Q: What does hybrid DFT (HSE06) give for Mg₃PtZn₃Ge₂ (P6̄2m, #189) (remark: without LO-TO splitting)?
A: The highest-frequency Γ mode without LO–TO splitting is 225 1/cm.

Q: What does HISS give for Na2HgBi (Cmcm) (on the lattice of Na2AuBi) (remark: doubtful)?
A: The electronic DOS in a window of about ±0.2 eV centered on the Fermi energy is 0.332 states/eV per atom.

Task: estimate the DFT (r2SCAN) result for Ir₅Ni (P4/mmm, #123) (-1% equibiaxial strain in (110)) (remark: without LO-TO splitting).
Answer: highest-frequency Γ mode without LO–TO splitting 265 1/cm

Measurements on KAs4O6Br (P6/mmm) find a volume of 17.86 Å³/atom (diffraction).
Task: estimate the DFT (PBEsol) result for KAs₄O₆Br (P6/mmm, #191).
Answer: mean atomic volume 18.0 Å³ per atom

Q: What does DFT (PBEsol) give for SrAuGa₃ (I4mm, #107) (using the SrNiGa₃ cell parameters)?
A: The electron-phonon resistivity at 300 K is 14.2 uOhm cm.

Q: What does OFR2 give for Pb₂Zn₂STe₃ (Pm, #6)?
A: The effective mass of electrons is 0.16 m_e.

Q: What does PET-MAD-S 1.6 (machine-learned potential) give for NbMoSi (Ima2) (remark: without LO-TO splitting)?
A: The highest-frequency Γ mode without LO–TO splitting is 418 1/cm.

Task: estimate the DFT (r2SCAN) result for HgPb₃Se₄ (P4̄3m, #215).
Answer: mass density 6.339 g/cm³, ⟨d_NN⟩ 2.804 Å, unit-cell edge length a 6.680 Å, average distance from Hg to its 4 nearest neighbors 2.711 Å and average distance from Pb to its 4 nearest neighbors 2.958 Å